Computed values

Ga<sub>6</sub>CoBa (#123), external pressure of 5 GPa / r²SCAN / lattice constant a 4.224 Å / lattice constant c 8.069 Å / density 7.090 g/cm³ / mean distance to the nearest neighbour 2.575 Å / shortest distance from Co to its first shell of neighbours 2.463 Å / longest distance from Co to its first shell of neighbours 2.463 Å
Sc<sub>2</sub>H<sub>2</sub>FBr<sub>3</sub> (#156) / HSE06+D3 (remark: doubtful: two programs disagree under rev-vdW-DF2) / hole mass (harmonic mean over directions) 1.350 m_e
As<sub>4</sub>S<sub>3</sub>Te<sub>3</sub> (#8) / LDA / theoretical smallest direct gap 0.491 eV
1T-TiSe<sub>2</sub>, external pressure of 0.5 GPa / rVV10 / elastic constant C13 20.05 GPa / elastic constant C33 55.54 GPa / elastic constant C44 15.57 GPa / Poisson's ratio (Hill average) 0.255 [observed: TiSe2 (trigonal, P-3m1) at ambient pressure: C33 = 39 GPa (single crystal, inelastic neutron scattering), C44 = 14.3 GPa (single crystal, inelastic neutron scattering)]
GaPdRhTi (#216) / WC / density of states within about 0.2 eV of the Fermi level 0.871 states/eV per atom / mean Fermi velocity 2.694 10⁵ m/s
Bi2ScS4I (C2/m) / HLE17 (remark: doubtful) / mean electron effective mass 1.19 electron masses
CsAsCl<sub>6</sub> (#216) / PET-OMat-S (machine-learned potential) / formation energy -1.09 eV per atom
Al7Sb5As2 (R3m) / r²SCAN / density 4.073 g/cm³ / mean distance to the nearest neighbour 2.586 Å / lattice constant a 4.272 Å / lattice constant c 73.31 Å / mean distance from the Sb site to its 4 nearest neighbours 2.648 Å
MgNa<sub>2</sub>GeS<sub>4</sub> (#121) / r²SCAN / mean electron effective mass 0.61 electron masses
SnMgCu<sub>2</sub>S<sub>3</sub>Se (#9), lattice parameters set to Cu<sub>2</sub>CdSnS<sub>3</sub>Se values / optB88-vdW / density of states within about 0.4 eV of the Fermi level 0.374 states/eV per atom
Ni<sub>2</sub>Pd<sub>2</sub>PtFe<sub>3</sub> (#38), +1% equibiaxial strain in (010) / PBEsol / longest distance from Fe to its first shell of neighbours 2.789 Å
HfSi (#65) / optB88-vdW / volume 17.9 Å³ per atom [observed: HfSi (Pnma): volume = 16.97 Å³/atom (diffraction)]
La2Ni2Au (Cmmm), -2.4% biaxial strain in the (001) plane / PBEsol+DMFT / largest lasting moment of a d shell in the paramagnet 0.076 μB / largest instantaneous moment of a d shell 0.998 μB / mass enhancement of the quasiparticles 1.168
Pd<sub>5</sub>Co (#65) / PBEsol / density of states within about 0.2 eV of the Fermi level 1.429 states/eV per atom / spin polarisation near the Fermi level -53.18 % / largest spin moment on one atom 2.099 μB / magnetocrystalline anisotropy (positive for an easy axis) -0.020 meV/atom / magnetocrystalline anisotropy per volume (positive for an easy axis) -0.234 MJ/m³ / orbital moment of the most magnetic element 0.122 μB
BiZrEr (#129), external pressure of 6 GPa / PBEsol / change in volume -7.405 %
Sn<sub>3</sub>Cd<sub>2</sub>Pb<sub>3</sub>S<sub>8</sub> (#8) / PET-OMAD-S (machine-learned potential) / shear modulus (Hill average) 22.70 GPa / Young's modulus (Hill average) 60.61 GPa / Poisson's ratio (Hill average) 0.335 / longitudinal speed of sound in a polycrystal 3.757 km/s / transverse speed of sound in a polycrystal 1.870 km/s / elastic Debye temperature 218.6 K
Ru<sub>2</sub>Cr<sub>2</sub>Ti<sub>2</sub>ZrHf (#115) / PBEsol / elastic constant C13 107.5 GPa / elastic constant C33 300.8 GPa / elastic constant C44 61.79 GPa / largest spin moment on one atom 1.545 μB / Poisson's ratio (Hill average) 0.313 / longitudinal speed of sound in a polycrystal 5.439 km/s
Rb<sub>2</sub>H<sub>4</sub>AsPO<sub>8</sub> (#5) / PBEsol / mean electron effective mass 0.62 electron masses
NaSrGeNbO6 (F-43m) / PBEsol (remark: without LO-TO splitting) / highest zone-center phonon frequency 874 cm⁻¹
Zn<sub>2</sub>Ba<sub>4</sub>PNAs<sub>2</sub> (#6), -0.5% equibiaxial strain in (001) / evGW0@PBEsol (remark: doubtful: the step to a band edge, which was taken from another method's bands, may not hold here) / theoretical band gap 1.07 eV
Ta2SiSeTe (P3m1), +2% uniaxial strain along [1-100] / HSE06+D3(BJ) / theoretical band gap 0.00 eV
SnCo<sub>2</sub>Fe<sub>5</sub> (#139) / r²SCAN / density 8.417 g/cm³ / mean distance to the nearest neighbour 2.505 Å / lattice constant a 4.024 Å / lattice constant c 12.57 Å / mean distance from the Fe site to its 12 nearest neighbours 2.664 Å
Pb<sub>3</sub>GeO (#221) / PBEsol / formation energy -0.21 eV per atom
Hg<sub>3</sub>S<sub>2</sub>Se (#160) / HSE12s / theoretical smallest direct gap 0.166 eV